VSn₃S₄Se₄ [P3̄m1, no. 164]
functional: LDA
magnetization M: 0.09 μB per atom

VSnS₄ (vanadium tin sulfide) [Cmmm, no. 65], at a pressure of 1.5 GPa
functional: LDA
N(E) within ~0.2 eV of EF: 0.474 states/eV per atom
spin polarization around the Fermi energy: 52.03 %
maximum local spin moment: 0.862 Bohr magnetons

ScInSi₂O₇ [C2, no. 5], [010], [001] shear strain component = +0.75%
functional: PBEsol
electron effective mass: 0.52 m_e

SnGe (tin germanide) [P6₃mc, no. 186], -1.2% uniaxial strain parallel to [0001]
functional: PBEsol
V/N: 28.3 Å3/atom

Ga₇As₆Sb [I4̄m2, no. 119], (001) biaxial strain, ε = +0.8%
functional: LDA
calculated bandgap energy: 0.00 eV

MgGeNAs [P3m1]
functional: r2SCAN
reciprocal of the direction-averaged inverse hole effective mass: 0.225 m_e

wurtzite SiGe [P63mc]
functional: GFN1-xTB (tight binding)
minimum optical phonon frequency ω_min at the Γ point (imaginary modes negative): 62.10 1/cm

MoSiC2 [P-4m2]
functional: PET-OMat-S (machine-learned potential)
c44: 55.26 GPa

KSnP [P63mc], on the lattice of KSnAs
functional: HSE06@PBE
calculated bandgap energy: 0.80 eV

TiV₂W₃N₆ (titanium vanadium tungsten nitride) [Imm2, no. 44], +1.5% uniaxial strain parallel to [001]
functional: r2SCAN
V/N: 9.6 Å3/atom

Ge₂CO₂ [I4̄m2, no. 119], +1% biaxial strain parallel to (001), zero out-of-plane strain
functional: SevenNet-l3i5+D3(BJ) (machine-learned potential)
remark: doubtful: it relaxed to a cell whose proportions differ from the given one's by over 8%; without LO-TO splitting
highest phonon wavenumber at q = 0 (without LO–TO splitting): 685 1/cm

HfNb intermetallic [P2₁/m, no. 11]
functional: PET-OMat-S (machine-learned potential)
V/N: 20.2 Å3/atom

WMoS2Se2 [Pm]
functional: PBE+D3(BJ)
calculated bandgap energy: 0.73 eV
measured: WMoS2Se2 (alloy, P63/mmc): optical gap 1.74 eV (nanostructure, UV-Vis absorbance)

TaW2MoSe8 [P3m1]
functional: GFN1-xTB (tight binding)
N(E) within ~0.4 eV of EF: 0.292 states/eV per atom

Ba2RuMnBi4 [I-4m2]
functional: PBE
remark: doubtful
V/N: 31.2 Å3/atom

CoPtCu₂ intermetallic [P2/m, no. 10]
functional: MACE-MPA-0 (machine-learned potential)
Hill shear modulus: 70.21 GPa
Hill-averaged Young's modulus: 185.7 GPa
Poisson's ratio (Hill): 0.323
longitudinal wave speed cL in a polycrystal: 4.668 km s⁻¹
vt (polycrystal): 2.388 km s⁻¹
Debye temperature from elastic constants: 340.1 K